DFT results

Compound  Space group  System  Theory  Remark  Formation energy [eV atom⁻¹]  experiment
Li2TaSe2  P-4m2  -  SevenNet-0 (machine-learned potential)  -  -0.50  -
monoclinic Ti$_{4}$Pt$_{3}$NiSi$_{8}$  Pm, #6  -  r2SCAN  -  -0.49  -
NbP  P-6m2  -  PBE+rVV10L  -  -1.05  -
rhombohedral copper antimony diselenide (CuSbSe$_{2}$)  R3m, #160  -  PBE  -  -0.01  CuSbSe2 (Pnma): formation enthalpy = -98.49 kJ/mol (powder, 298 K, EMF)
tetragonal HfSn$_{2}$O$_{6}$  I4/mmm, #139  -  revPBE  doubtful: it includes the strain energy of another functional's geometry  -1.83  -
tetragonal ordered AuAl$_{1.25}$Ga$_{0.75}$  P-42m, #111  P-42m-type order, 42% pairs of dissimilar atoms  SCAN  doubtful: it includes the strain energy of another functional's geometry  -0.57  -
Cr2AlGaO6  R3  -  PBEsol  not the ground state  -2.24  -
molybdenum trioxide-II  P2$_{1}$/m, #11  -  PBEsol  doubtful: it includes the strain energy of another functional's geometry  -2.07  MoO3 (orthorhombic MoO3 type, Pnma): formation enthalpy = -180.3 kcal/mol (298 K)
tetragonal ZnSnO$_{2}$  I4mm, #107  -  PBEsol+D3(BJ)  -  -1.36  -
CoPd6Si  P4/mmm  -  LDA  -  -0.17  -
GeSi3C3Sn  Pm  -  PET-OMat-S (machine-learned potential)  -  0.26  -
trigonal ordered Mg$_{0.5}$Zn$_{0.5}$O  P3m1, #156  P3m1-type order, 33% pairs of dissimilar atoms  MACE-MPA-0 (machine-learned potential)  -  -2.16  -
cubic Nb$_{3}$AlN$_{4}$  Pm-3m, #221  -  PBEsol  doubtful: it includes the strain energy of another functional's geometry  -1.07  -
α-tin monoxide  P4/nmm, #129  -  r²SCAN+rVV10  doubtful: it includes the strain energy of another functional's geometry  -1.45  formation enthalpy = -285.8 kJ/mol (298 K, Barin thermochemical tables)
tetragonal Ba$_{2}$ZrSi$_{2}$O$_{8}$  P4bm, #100  -  WC  doubtful: it includes the strain energy of another functional's geometry  -3.17  -
ZrCoAs  F-43m  -  r2SCAN  -  -0.92  -